Calculated properties

Formula & Space group & experiment & Method & Remark & Average volume per atom [Å^3/atom] \\
\hline
RuAg2O2F4 & C2/m & - & SCAN+rVV10 & - & 13.6 \\
Ba$_3$Zr$_2$PbO$_9$ & #164 & - & hybrid DFT (HSE06) & - & 15.0 \\
Ti$_3$Ir$_2$NiIn$_2$Al & #38 & - & r²SCAN+rVV10 & - & 15.7 \\
CdZn$_3$Se$_2$Te$_2$ & #8 & - & DFT (r2SCAN) & - & 27.1 \\
K2MgGeSe4 & I-42m & - & DFT (PBEsol) & - & 26.1 \\
B19 WIr & #51 & volume = 14.78 Å³/atom (diffraction) & PET-OMat-S (machine-learned potential) & - & 15.2 \\
Mg$_5$CdLa$_8$Ge$_2$ & #139 & - & DFT (PBEsol) & - & 28.4 \\
ZnTaVO$_6$ & #8 & - & DFT (r2SCAN) & doubtful & 11.6 \\